Simulation summary

crystal	space group	case	functional	mean atomic volume [A^3/atom]	experiment
RbKZn2Sb2	P-3m1	-	HSE06	33.0	-
rhombohedral NaAgN₂O₆	R-3, No. 148	-	PBEsol+D3(BJ)	12.1	-
monoclinic Hf₂Sn₂Se₃S₅	Cm, No. 8	-	PET-OMat-S+D3(BJ) (machine-learned potential)	23.5	-
rhombohedral Cd₂Mg₃S₂Te₃	R3m, No. 160	-	r²SCAN	30.0	-
rhombohedral Lu₂C₃N₆	R32, No. 155	(10-10) in-plane biaxial strain of +0.75%	r²SCAN	15.2	unstrained Lu2C3N6 (R32): volume 15.16 Å³/atom (293 K, diffraction)
orthorhombic TiV₂Co₆Sn₃	Immm, No. 71	-	PET-OMat-S (machine-learned potential)	13.8	-
trigonal Y₃Zn₂Ga	P-3m1, No. 164	-	BEEF-vdW	23.0	-
trigonal Cd₆Zn₂SSe₇	P3m1, No. 156	(0001) in-plane biaxial strain of +3%	r²SCAN	27.8	-
W2MoPt	P4/mmm	-	r²SCAN	15.6	-
BaIn2	Imma	-	r²SCAN	32.6	-
tetragonal indium(III) telluride (In₂Te₃)	I4₁md, No. 109	-	LDA	39.2	In2Te3 (F-43m): volume 35.18 Å³/atom (diffraction)
trigonal Ga₄NAs₂P	P3m1, No. 156	-	PET-MAD-S 1.6 (machine-learned potential)	19.1	-
FeSi-type RuGe	-	-	PET-MAD-S 1.6 (machine-learned potential)	14.4	-
orthorhombic ordered CaS₀.₂₅Se₀.₇₅	Cmmm, No. 65	(001) in-plane biaxial strain of -1.2%	PET-OMAD-S (machine-learned potential)	24.1	-
triclinic Al₂TeSeAt₂	P-1, No. 2	-	r2SCAN+D3(BJ)	36.2	-
Hf4N	Pm-3m	-0.75% uniaxial strain along [001]	SCAN+rVV10	17.5	-
orthorhombic TaNb₂RuN₄	Pmm2, No. 25	-	HSE06	10.5	-
Mo6GaSi	Pm-3	-	TPSS	14.9	-
3R-MoTe2	R3m	-	r2SCAN+rVV10	25.9	MoTe2 (P63/mmc): volume 24.96 Å³/atom (diffraction)
CdAlSbSe	R3m	-3% biaxial strain in the (0001) plane	PBEsol+D3(BJ)	26.5	-
hexagonal Sr₃BPO₃	P6₃/mmc, No. 194	-	PBEsol	18.6	volume 19.02 Å³/atom (diffraction)
cubic ZrPdCu₄	F-43m, No. 216	-	HSE06	13.7	-
cubic K₂NaAs	F-43m, No. 216	-	WC	28.4	-
hexagonal NaCaAt₃	P6₃/mmc, No. 194	under 3 GPa pressure	rev-vdW-DF2	39.8	-